Simulation summary

Mg3Y2As4 in P-43m, #215, (001)-plane biaxial strain: +0.75% by PBE (remark: without LO-TO splitting) → top zone-centre optical mode 305 cm-1
ZrSi5N8 in I-4, #82, at the lattice parameters of GeSi5N8 by PBE → lowest Γ-point phonon frequency excluding acoustic modes (imaginary reported as negative) -65.15 cm-1, average electronic part of the relative permittivity 5.351
face-centered cubic Cs by PBE+D3(BJ) → volume per atom 110.7 Å^3/atom [lab value: Cs (Im-3m): volume = 110.45 Å³/atom (5 K, diffraction)]
InGaO3 in R-3, #148, under uniaxial strain of -2.4% in the [1-100] direction, other dimensions fixed by HSE06 → calculated smallest direct gap 3.420 eV [lab value: unstrained InGaO3 (β-Ga2O3 type, C2/m): band gap = 3.3 eV (approximate)]
ScCu2GaO4 in P-3m1, -3% biaxial strain in the (0001) plane by MACE-MPA-0 (machine-learned potential) → lowest Γ-point phonon frequency excluding acoustic modes (imaginary reported as negative) 49.06 cm-1
Rb2WF4Cl2 in P4/mmm, #123, at the lattice parameters of K2WF4Cl2 by PBE → density of electronic states g(E) within roughly 0.2 eV on either side of the Fermi level 0.904 states/eV per atom
ordered Zr0.25Ti0.75Si0.5Ge0.5 in Pm, #6, (010)-plane biaxial strain: -0.8% by PBE → volume per atom 16.2 Å^3/atom
Heusler Co2MnSi in Fm-3m, #225 by PBE+D2 → magnetic moment per atom 1.25 μB/atom [lab value: saturation moment per atom = 1.2 μB (L21, polycrystal, bulk sample)]